Computed values

According to DFT-r2SCAN, SrLu2O4 in Pnma has a shear modulus of 78 GPa and a Young's modulus of 196 GPa.
At the HSE06, on the structure from r2SCANh level, LiNb2O5 in P2_1/c shows an electronic permittivity in HSE06 of 7.04.
According to r2SCAN+U, SrBi3Fe3TiO12 in R3 has a formation energy of -2.00 eV/atom.
According to DD-r2SCANH, scheelite-type ScVO4 in I4_1/a has an excess of the least direct gap over the band gap by DD-r2SCANH of 0.00 eV.
According to DFT-HSE06, GaVO4 in P2/c has a calculated least direct gap of 2.82 eV.
According to DFT-r2SCAN, WGe2 in I4/mmm has a root-mean-square Fermi velocity of 5.21 10⁵ m/s, a plasma frequency along a of 2.64 eV, a plasma frequency along b of 2.64 eV and a plasma frequency along c of 3.39 eV.
At the DFT-r2SCAN level, Pr5Co19B6 in P6/mmm (remark: 4f moments left out; the magnetic order is undecided) shows a net magnetic moment of 0.63 μB/atom. In the lab, it shows a saturation moment per atom of 0.79 μB (saturation magnetization).
According to r2SCAN+rVV10, CuHg2GaS4 in I-4 has a lattice thermal conductivity in its best direction at 300 K by the Boltzmann equation in r2SCAN of 0.92 W/(m K).
At the phonons at Γ and the response to a field (r2SCAN+rVV10) level, Ge4Te3Se in R3m shows a static permittivity, as AMSET was given it of 92.5 and a polar phonon's effective energy of 19 meV.
According to Boltzmann equation in the hybrid HSE06, AlSb in F-43m (temperature: 300) has a mean lattice thermal conductivity at 300 K by the Boltzmann equation in HSE06 of 60.57 W/(m K), a lattice thermal conductivity in its worst direction at 300 K by the Boltzmann equation in HSE06 of 60.57 W/(m K), a ratio of the best direction's lattice thermal conductivity to the worst's at 300 K by the Boltzmann equation in HSE06 of 1.00, a mean width of the phonons, as a share of their frequency, at 300 K by the Boltzmann equation in HSE06 of 0.16 % and a share of the lattice thermal conductivity that is tunnelling between modes at 300 K by the Boltzmann equation in HSE06 of 0.40 %. Experiment gives it a thermal conductivity of 0.57 W/(cm K), or 57 W/(m K) (cubic, 300 K).
According to DFT-r2SCAN, Ca2Cu17 in R-3m has a volume of 13.5 Å³/atom.
At the r2SCAN+rVV10 level, TiVSnC in P6_3mc (remark: the magnetic order is undecided) shows a net magnetic moment of 0.00 μB/atom.